According to r²SCAN, KNa2Au3AsP (space group R3m) has a mean atomic volume of 23.8 Å³/atom.
According to r²SCAN, Pu2BiSb (space group P4/mmm) has a mean atomic volume of 32.6 Å³/atom.
According to PBEsol, ZrAuAl2 (space group Cmcm) has a mean atomic volume of 17.5 Å³/atom.
At the MACE-MPA-0 (machine-learned potential) level, YTi₂Ru₃ (space group P4/mmm, #123) shows a mean atomic volume of 16.3 Å³/atom.
At the r²SCAN level, Ag3CuAl3 (space group I4mm) shows a mean atomic volume of 15.5 Å³/atom.
According to PBEsol, K₂Pb₂Ge₂O₇ (space group P3̄, #147) has a mean atomic volume of 17.6 Å³/atom.
At the PBEsol level, SrLa₄ (space group I4/mmm, #139) shows a mean atomic volume of 36.7 Å³/atom.
At the PBEsol level, Tl2O6BrCl (space group R3m) shows a mean atomic volume of 17.4 Å³/atom.
According to LAK, Ca₃PCl₃ perovskite has a mean atomic volume of 26.5 Å³/atom. When it is measured, the volume is 26.22 Å³/atom (diffraction).
At the PBEsol level, Ru₂IrCo₂ (space group Cm, #8) shows a mean atomic volume of 12.4 Å³/atom.
At the EAM (force field) level, WMo₂Co₂ (space group I4mm, #107) shows a mean atomic volume of 14.2 Å³/atom.
According to PET-OMat-S (machine-learned potential), La3Pt2Si4 (space group C2/m) has a mean atomic volume of 22.2 Å³/atom.